DFT results

r2SCAN meta-GGA run on monoclinic Hf2OTi (Cc) finished: crystallographic density Dx = 10.92 g/cm³, average nearest-neighbor distance = 2.169 Å, cell parameter a = 9.528 Å, b-axis length = 5.373 Å, lattice parameter c = 5.911 Å, angle between the a and c axes of the conventional cell = 122.2 °
HSE06 hybrid DFT run on Ba2MgMoO6 (Fm-3m) finished: volume per atom = 13.2 Å3/atom
HSE06 hybrid DFT run on hexagonal GePbSn2 (P-6m2), -0.8% biaxial strain parallel to (10-10) finished: calculated VBM–CBM gap = 0.00 eV
HSE06 hybrid DFT run on monoclinic Al2GaN6Sc3 (Cm), +1.6% [001] uniaxial strain finished: calculated VBM–CBM gap = 3.53 eV
GGA-PBEsol run on rhombohedral PtPu (R-3m) (remark: not the ground state) finished: formation energy per atom = -0.49 eV per atom
r2SCAN meta-GGA run on orthorhombic Cu2Rh5 (Immm), -2.4% [001] uniaxial strain (remark: doubtful: the average over energy may be far from the value at the Fermi level itself, and can even change the other way) finished: N(E) within ~0.2 eV of EF = 1.254 states/eV per atom
r2SCAN+rVV10 run on hexagonal Pd2Si, -2% biaxial strain parallel to (10-10) finished: N(E) within ~0.2 eV of EF = 0.192 states/eV per atom, strain energy per atom = 6.851 meV/atom, mean in-plane stress σ∥ (positive = tensile) = -4.255 GPa
GGA-PBEsol run on trigonal ordered In0.5Ga0.5P (P3m1) finished: effective mass of electrons = 0.16 m_0; vs measured: In0.5Ga0.5P (alloy, F-43m): electron mass 0.092 m_e (film, optically detected cyclotron resonance)
SCAN run on cubic Sc3Sn (Pm-3m) finished: spectral reflectance at 589 nm = 52.13 %, refractive index n (λ = 589 nm) = 2.898, extinction coefficient κ (λ = 589 nm) = 3.004, refractive index n (λ = 193 nm) = 1.057, extinction coefficient κ (λ = 193 nm) = 2.292
HSE06+BSE run on monoclinic Bi2O7Sr2 (C2/m) finished: binding energy of the first direct exciton = 1.052 eV, excitation energy of the lowest-lying bright excitonic state = 1.828 eV, onset of the high-absorption region (α ≥ 10/μm) = 1.845 eV
TM run on InMo (P4/nmm) finished: calculated VBM–CBM gap = 0.00 eV
PBE0 run on trigonal AlAs3GaIn (P3m1) finished: calculated minimum direct band gap = 1.471 eV
r2SCAN meta-GGA run on orthorhombic CPb2Sn (Ama2), +1% biaxial strain parallel to (001) finished: N(E) within ~0.2 eV of EF = 0.301 states/eV per atom, strain energy per atom = 1.370 meV/atom, mean in-plane stress σ∥ (positive = tensile) = 0.921 GPa
vdW-DF-C09 run on monoclinic Ni3Pt4RuSi4 (Pm) finished: calculated VBM–CBM gap = 0.00 eV
vdW-DF2 run on orthorhombic FeLaO3 (Imma) finished: magnetization M = 0.74 Bohr magnetons per atom; vs measured: FeLaO3 (orthorhombic perovskite, Pnma): saturation moment per atom 0.0088 μB (single crystal, in a saturating field, weak ferromagnetic moment of canted antiferromagnet, bulk)
GGA-PBEsol run on hexagonal CLi4SSr (P-6m2) (remark: doubtful: the gap is so narrow that the bands may be inverted) finished: hole effective mass (harmonic mean over directions) = 0.708 m_0
GGA-PBEsol run on ZrTaTi2Si4 (Pmmm) finished: formation energy per atom = -0.53 eV per atom
GGA-PBEsol run on triclinic AlGa3Na4O8 (P1) finished: volume per atom = 13.0 Å3/atom
PET-OMat-S (machine-learned potential) run on YNiIn5 (P4/mmm) finished: volume per atom = 22.9 Å3/atom
PET-OMAD-S (machine-learned potential) run on purple plague (Al2Au) finished: volume per atom = 18.0 Å3/atom; vs measured: volume 18.00 Å³/atom (diffraction)
HSE06 hybrid DFT run on orthorhombic GaO8Pb4Ta (Cmmm), lattice parameters set to Ba4GaTaO8 values finished: onset of the high-absorption region (α ≥ 10/μm) = 3.510 eV, spectral reflectance at 589 nm = 20.11 %, refractive index n (λ = 589 nm) = 2.626, extinction coefficient κ (λ = 589 nm) = 0.000, refractive index n (λ = 193 nm) = 2.604, extinction coefficient κ (λ = 193 nm) = 1.884
r2SCAN meta-GGA run on Y3GeS2 (C2/c), on the lattice of La3GeS2 finished: N(E) within ~0.4 eV of EF = 0.330 states/eV per atom
WC run on tetragonal As2BaCrCu (I-4m2), two-up, one-down spin sequence finished: N(E) within ~0.4 eV of EF = 0.753 states/eV per atom, spin polarization around the Fermi energy = 7.77 %, maximum site-projected spin moment = 2.364 μ_B, ΔE relative to the FM-initialised state = 207.0 meV per Cr atom
HSEsol run on tetragonal B2BaPt2 (I4/mmm) finished: calculated VBM–CBM gap = 0.00 eV